{"formula": "TaRu3", "sg": "No. 221", "xc": "MACE-MPA-0 (machine-learned potential)", "bulk modulus K [GPa]": 259}
{"formula": "Au2CuSn", "sg": "No. 11", "xc": "PET-MAD-S 1.6 (machine-learned potential)", "bulk modulus K [GPa]": 93}
{"formula": "rock-salt hafnium carbide", "xc": "DFT (r2SCAN)", "bulk modulus K [GPa]": 251, "experiment": "bulk modulus = 243 GPa (rock salt, single crystal, from measured single-crystal elastic constants)"}
{"formula": "wurtzite GaP", "sg": "P63mc", "xc": "CHGNet 0.3.0 (machine-learned potential)", "bulk modulus K [GPa]": 88, "experiment": "GaP (zincblende, F-43m): bulk modulus = 88.2 GPa (ultrasonic)"}
{"formula": "ZnO (zinc oxide)", "sg": "No. 225", "case": "same cell size and shape as NiO", "xc": "SevenNet-l3i5 (machine-learned potential)", "bulk modulus K [GPa]": 242, "experiment": "ZnO (Fm-3m): bulk modulus = 194 GPa (powder, 300 K, high-pressure X-ray diffraction)"}
{"formula": "3C-silver", "xc": "PET-OMat-S (machine-learned potential)", "bulk modulus K [GPa]": 87, "experiment": "bulk modulus = 103.8 GPa (300 K, adiabatic)"}
{"formula": "InGaAlP3", "sg": "Imm2", "xc": "SevenNet-0 (machine-learned potential)", "bulk modulus K [GPa]": 72}
{"formula": "fluorite-type Al2Cu", "xc": "PET-OMat-S (machine-learned potential)", "bulk modulus K [GPa]": 95, "experiment": "Al2Cu (I4/mcm): bulk modulus = 113.4 GPa (4.2 K, ultrasonic pulse-echo)"}
{"formula": "TiW3C2", "sg": "No. 194", "xc": "SevenNet-0 (machine-learned potential)", "bulk modulus K [GPa]": 173}
{"formula": "fcc Fe", "sg": "Fm-3m", "xc": "DFT-PBE", "remark": "not the ground state; doubtful", "bulk modulus K [GPa]": 182, "experiment": "bulk modulus = 127 GPa (fcc, zero-pressure value from linear pressure fit, synchrotron X-ray diffraction)"}
{"formula": "Fe3Co10Pd", "sg": "No. 156", "xc": "SevenNet-l3i5 (machine-learned potential)", "bulk modulus K [GPa]": 149}
{"formula": "layered hexagonal scandium nitride", "case": "input structure: wurtzite (B4)", "xc": "DFT-PBE", "bulk modulus K [GPa]": 161, "experiment": "ScN (Fm-3m): bulk modulus = 221 GPa (powder, synchrotron XRD in a diamond anvil cell to 53.9 GPa)"}
{"formula": "InAlO3", "sg": "No. 221", "xc": "DFT-PBE", "bulk modulus K [GPa]": 179}
{"formula": "Sr2TiMnO6", "sg": "No. 123", "xc": "PET-OMat-S (machine-learned potential)", "remark": "not the ground state", "bulk modulus K [GPa]": 146}
{"formula": "KInBr2", "sg": "No. 164", "xc": "DFT-PBE", "bulk modulus K [GPa]": 15}
{"formula": "Hf2NbCN2", "sg": "No. 44", "xc": "PET-MAD-S 1.6 (machine-learned potential)", "bulk modulus K [GPa]": 221}
{"formula": "In2Ga3AlN6", "sg": "No. 156", "xc": "PET-OMAD-S (machine-learned potential)", "bulk modulus K [GPa]": 160}
{"formula": "HfNbO4", "sg": "Cmmm", "xc": "SevenNet-0 (machine-learned potential)", "bulk modulus K [GPa]": 207}
{"formula": "VNbSi2", "sg": "No. 47", "xc": "MACE-MPA-0 (machine-learned potential)", "bulk modulus K [GPa]": 181}
{"formula": "SrSnSe2", "sg": "No. 166", "xc": "PET-OMat-S (machine-learned potential)", "bulk modulus K [GPa]": 44}
{"formula": "ZnHgSeTe", "sg": "No. 156", "xc": "MACE-MPA-0 (machine-learned potential)", "bulk modulus K [GPa]": 41}
{"formula": "ReMnAl2Si2", "sg": "No. 115", "xc": "PET-OMat-S (machine-learned potential)", "remark": "not the ground state", "bulk modulus K [GPa]": 141}
{"formula": "B4NP3", "sg": "Pmm2", "xc": "PET-MAD-S 1.6+D3(BJ) (machine-learned potential)", "bulk modulus K [GPa]": 191}
{"formula": "Mg2TiSiO6", "sg": "No. 8", "xc": "SevenNet-l3i5 (machine-learned potential)", "bulk modulus K [GPa]": 91}
{"formula": "Heusler TiRu2Al", "xc": "DFT (r2SCAN)", "bulk modulus K [GPa]": 226}
{"formula": "C15 Laves phase BaPd2", "case": "same cell size and shape as BaRh2", "xc": "DFT-PBEsol", "bulk modulus K [GPa]": 117}
{"formula": "rock-salt cadmium oxide", "xc": "DFT (LDA)", "bulk modulus K [GPa]": 163, "experiment": "bulk modulus = 150 GPa (powder, high-pressure X-ray diffraction)"}
{"formula": "Mg2SnO4 (magnesium orthostannate)", "sg": "No. 55", "xc": "DFT-PBE", "bulk modulus K [GPa]": 131}
{"formula": "Hg3SeTe2", "sg": "No. 156", "case": "same cell size and shape as Cd3SeTe2", "xc": "DFT-PBE", "bulk modulus K [GPa]": 40}
{"formula": "Pb2Si2CGe3", "sg": "Pm", "xc": "SevenNet-0 (machine-learned potential)", "bulk modulus K [GPa]": 49}
{"formula": "Ge2CO2", "sg": "I-4m2", "xc": "PBE+D3", "bulk modulus K [GPa]": 62}
{"formula": "HfCoRuSi2", "sg": "No. 67", "xc": "PET-OMat-S (machine-learned potential)", "bulk modulus K [GPa]": 186}